Simulation summary

[revPBE+D3] cubic Laves phase LuIr2: mean atomic volume = 17 A^3/atom [lab value: volume = 17.18 Å³/atom (diffraction)]
[vdW-DF2] tetragonal calcium aluminum oxide Ca12Al14O33 (space group I-4, tetragonal): lattice parameter a = 12.206 angstrom, unit-cell edge length c = 12.101 angstrom
[vdW-DF-cx] orthorhombic Ni4B3: mean atomic volume = 8 A^3/atom [lab value: volume = 8.36 Å³/atom (diffraction)]
[HSE06 with spin-orbit coupling] Te-I, on the r2SCAN+rVV10 structure: calculated band-gap energy = 0.4 eV [lab value: band gap = 0.33 eV (0 K)]
[optB86b-vdW] rhombohedral CsIO3 (space group R3m, rhombohedral): lattice parameter a = 6.545 angstrom, unit-cell edge length c = 8.057 angstrom [lab value: a = 6.605 Å]
[r2SCAN0] BN (space group F-43m): mean atomic volume = 6 A^3/atom [lab value: volume = 5.91 Å³/atom (diffraction)]
[AM05] hcp Co (space group P6_3/mmc, hexagonal): longitudinal acoustic velocity (v_L) = 6.60 km s⁻¹, S-wave velocity V_S = 3.63 km s⁻¹, Debye temperature T_D = 552 K [lab value: longitudinal speed of sound = 5.73 km/s (298 K), transverse speed of sound = 3000 m/s, Debye temperature = 460 K (calorimetric, limit T to 0 K)]
[MS2] rhombohedral CsYTe3O8 (space group R-3, rhombohedral): lattice parameter a = 7.317 angstrom, unit-cell edge length c = 29.031 angstrom [lab value: a = 7.377, c = 28.933 Å (298 K, diffraction)]
[r2SCAN+U] hexagonal barium vanadium oxide BaV6O11 (space group P6_3/mmc, hexagonal): bulk modulus = 188 GPa
[revPBE+D3] tetragonal lanthanum gold germanide LaAu2Ge2 (space group I4/mmm, tetragonal): lattice parameter a = 4.382 angstrom, unit-cell edge length c = 10.536 angstrom [lab value: a = 4.422, c = 10.45 Å (ThCr2Si2-type tetragonal, 300 K, powder XRD)]
[rVV10] chalcopyrite CuGaTe2: shear modulus (isotropic average) = 22.8 GPa, effective isotropic Young modulus Y = 58.9 GPa, isotropic Poisson's ratio = 0.291, C11 = 66.6 GPa, C12 = 38.1 GPa, C13 = 37.2 GPa [lab value: Young's modulus = 60.4 GPa (chalcopyrite, ultrasound)]
[r2SCAN+D4] rhombohedral copper chromium oxide CuCrO2 (space group R-3m, rhombohedral) (remark: without LO-TO splitting): highest-frequency Γ mode without LO–TO splitting = 707 cm^-1 [lab value: highest zone-centre phonon = 703 cm⁻¹ (3-layer polytype, powder, Raman)]